r²SCAN predicts that TaAs in P63mc has an atomic volume of 19 Å3/atom.
r2SCAN+rVV10 predicts that Ga2TeSe in R3m (remark: doubtful: it includes the strain energy of another functional's geometry) has an E_form of -0.5 eV per atom.
rev-vdW-DF2 predicts that WMoO6 in P21/m (-1.5% biaxial strain in the (001) plane) has a calculated smallest valence-to-conduction band gap at the same k-point of 1.653 eV.
SevenNet-l3i5 (machine-learned potential) gives MgZnSe2 in R3m a G_VRH of 16.58 GPa, an aggregate Young's modulus Y (VRH) of 44.54 GPa, an elastic tensor component C11 of 73.78 GPa, an elastic tensor component C12 of 35.11 GPa, an elastic tensor component C13 of 31.62 GPa and an elastic tensor component C33 of 81.90 GPa.
PBE gives InCuO in Pma2 (at 4 GPa) a mass density of 6.784 g/cm3, an average nearest-neighbor distance ⟨dNN⟩ of 2.034 Å, a minimum first-shell distance around O of 1.833 Å, a longest O bond length in the first coordination shell of 1.858 Å and a volume change of -12.52 %.
PBE+D3(BJ) gives In2SSe2 in P-3m1 (-1% biaxial strain in the (0001) plane) a total energy per atom referenced to zero strain of 1.824 meV/atom and an average in-plane normal stress (+ tensile, − compressive) of -1.107 GPa.
PBE predicts that Mo2Ti2CN3 in P3m1 has a mass density of 7.008 g/cm3, an average nearest-neighbor distance ⟨dNN⟩ of 2.162 Å, a lattice constant a of 2.892 Å, a unit-cell edge length c of 11.18 Å and an average nearest-neighbor distance at the 6-coordinate Ti site of 2.168 Å.
PBE predicts that Zn3InScO6 in R3m (on the lattice of Zn3InGaO6) has a calculated E_gap of 1.4 eV.
PET-OMat-S (machine-learned potential) gives rock-salt NbC in Fm-3m a bulk modulus B0 of 284 GPa. Experimentally, it has a bulk modulus of 320 GPa (298 K, isothermal).
MACE-MPA-0 (machine-learned potential) gives PdNiAu2Sn4 in P-3m1 (+2.4% biaxial strain in the (0001) plane) a total energy per atom referenced to zero strain of 10.90 meV/atom and an average in-plane normal stress (+ tensile, − compressive) of 3.331 GPa.
MACE-MPA-0 (machine-learned potential) gives ZrVCN in P4/mmm an elastic tensor component C44 of 121.9 GPa, a Poisson's ratio (Voigt–Reuss–Hill average) of 0.266, an isotropic aggregate VP of 8.473 km s⁻¹, a shear sound speed (polycrystalline) of 4.781 km s⁻¹ and a Debye temperature from elastic constants of 715.4 K.
rigid-ion Morse (force field) gives Ba3Ti2SnO9 in P4/mmm (+1.6% biaxial strain in the (100) plane) an atomic volume of 13 Å3/atom.
PBE gives Ga6PNAs3Sb in Cm (-0.5% biaxial strain in the (010) plane) a longest As bond length in the first coordination shell of 2.476 Å and a strain component in the direction normal to (010) of 0.317 %.
MACE-MPA-0 (machine-learned potential) predicts that Ni2Cu in I4/mmm (-1% biaxial strain in the (001) plane) has a total energy per atom referenced to zero strain of 1.547 meV/atom and an average in-plane normal stress (+ tensile, − compressive) of -2.271 GPa.
r²SCAN gives Zr2AlN in P63/mmc (remark: doubtful: it includes the strain energy of another functional's geometry) an E_form of -1.2 eV per atom.
PBE gives HfTiGe2 in Amm2 (+3% biaxial strain in the (001) plane, other dimensions held) (remark: doubtful) a Fermi velocity averaged over the Fermi surface of 3.706 10⁵ m/s.
GW (G0W0@LDA) predicts that zinc-blende ScN in F-43m has a calculated E_gap of 3.6 eV. In the lab, ScN (Fm-3m) shows a band gap of 0.9 eV.
r²SCAN predicts that GeTi3O8 in Pmmm has a calculated smallest valence-to-conduction band gap at the same k-point of 1.851 eV.
PET-OMat-S (machine-learned potential) gives InGaSbAs in Pmm2 an atomic volume of 30 Å3/atom.
PET-OMAD-S (machine-learned potential) predicts that Ta in Fm-3m has an atomic volume of 18 Å3/atom. Experimentally, Ta (P-421m) has a volume of 18.44 Å³/atom (295 K, diffraction).
AM05 gives h-BN-type MgO (+1.5% uniaxial strain along [0001]) a total energy per atom referenced to zero strain of 1.626 meV/atom and a uniaxial normal stress (compression negative) of 2.892 GPa.
PBEsol gives Fe3IrPt3Ni in P2/m a mass density of 15.73 g/cm3, an average nearest-neighbor distance ⟨dNN⟩ of 2.576 Å, a lattice constant a of 4.622 Å, a cell parameter along the b axis of 2.666 Å, a unit-cell edge length c of 8.725 Å and a lattice angle β of the conventional cell of 99.69 degrees.
GFN1-xTB (tight binding) gives SnGe in P63mc a bulk modulus B0 of 65 GPa.
LDA (VWN) predicts that MnAg in R-3m (remark: not the ground state) has a total magnetic moment per atom of 1.8 μB per atom.
r²SCAN predicts that Heusler Cu2CoSn (remark: doubtful) has an E_form of 0.3 eV per atom.
PBEsol gives Al4Br7 in R-3m a mh* (harmonic average over directions) of 2.361 m_0.
optB88-vdW predicts that Zr5Al2C3 in R-3m (remark: doubtful: it includes the strain energy of another functional's geometry) has an E_form of -0.8 eV per atom.
r²SCAN gives SnPbSi2O8 in Imm2 a mass density of 6.767 g/cm3, an average nearest-neighbor distance ⟨dNN⟩ of 1.811 Å, a lattice constant a of 6.410 Å, a cell parameter along the b axis of 6.513 Å, a unit-cell edge length c of 5.996 Å and an average nearest-neighbor distance at the 6-coordinate Pb site of 2.111 Å.
LDA predicts that Sn5MgO6 in P4mm has an electron effective mass of 0.32 m_0.
PBE predicts that AuAlAsBr in R3m has an atomic volume of 27 Å3/atom.
PBEsol gives MnPtAgPb in F-43m an E_form of 0.1 eV per atom.
PET-OMat-S (machine-learned potential) gives WReCo2P2 in Pmn21 an E_form of -0.4 eV per atom.